crystal & symmetry & method & mean atomic volume [A^3/atom] & experiment \\
\hline
tetragonal NbAlCo$_2$ & #119 & SG4 & 13 & - \\
tetragonal Ti$_5$In$_2$Bi & #139 & PBEsol & 18 & - \\
cubic YPo & #225 & PBEsol & 31 & volume 30.53 Å³/atom (diffraction) \\
A15 Cr$_3$Rh & - & MS1 & 12 & - \\